DFT (LDA) predicts that WMoO6 in P4/mmm (at 7.5 GPa) has a DOS within ~0.2 eV of EF of 0.181 states/eV per atom.

r²SCAN+D3(BJ)+SOC gives a 2D slab of USbAsO6 (under an in-plane biaxial strain of +3%) (remark: doubtful) a valence band maximum below the vacuum level of 6.6 eV.

optB86b-vdW predicts that trigonal ZrTi4Se10 in #164 (under 2 GPa) has a DOS within ~0.4 eV of EF of 0.377 states/eV per atom.

r²SCAN+SOC predicts that tetragonal Ti2InAl in #123 (under biaxial strain of +0.8% in the (100) plane) has a computed band gap Eg of 0.0 eV.

HSE06+D3 predicts that monoclinic C9H3Cl2NO2S in #15 (under 4.5 GPa) has a computed lowest direct bandgap of 3.633 eV.

MACE-MPA-0 (machine-learned potential) predicts that Ba2PtPdGe4 in Amm2 has an average volume per atom of 24 A^3/atom.

r²SCAN+rVV10 gives MoRu2 in C2/m (+3% uniaxial strain along [100]) a computed band gap Eg of 0.0 eV.

DFT (r2SCAN) predicts that perovskite-type Mn4C in Pm-3m (remark: doubtful) has a G_VRH of 39.89 GPa, a Young's modulus (Voigt–Reuss–Hill average) of 106.5 GPa, a stiffness matrix element C11 of 131.8 GPa, a stiffness matrix element C12 of 95.12 GPa, a stiffness matrix element C44 of 66.63 GPa and a VRH Poisson's ratio of 0.335.

GW (G0W0@r²SCAN) gives monoclinic Na6Si2O7 in #13 a computed lowest direct bandgap of 6.361 eV.

DFT (PBEsol) gives FeSe in P63/mmc a ρ of 7.448 g/cm^3, a ⟨dNN⟩ of 2.477 Å, an a-axis length of 3.756 Å, a c of 4.921 Å and a ⟨dNN⟩ (Fe site, 8-fold coordination) of 2.485 Å. When FeSe (P63/mmc) is measured, the density is 6.7 g/cm³ (hexagonal, 298 K) and a = 3.617, c = 5.88 Å (NiAs type).

PET-OMat-S+D3(BJ) (machine-learned potential) predicts that triclinic C6H4ClNO2 in #2 (under 4.5 GPa) has an average volume per atom of 9 A^3/atom. When C6H4ClNO2 (P-1) at ambient pressure is measured, the volume is 11.04 Å³/atom (90 K, diffraction).

DFT (r2SCAN) gives monoclinic Ru2CuAl6 in #15 (-1% uniaxial strain parallel to [010]) an a-axis length of 7.180 Å, a b of 12.23 Å, a c of 7.132 Å, a ρ of 4.814 g/cm^3, a ⟨dNN⟩ of 2.506 Å and a distance from ruthenium to the closest atom in its first coordination shell of 2.501 Å.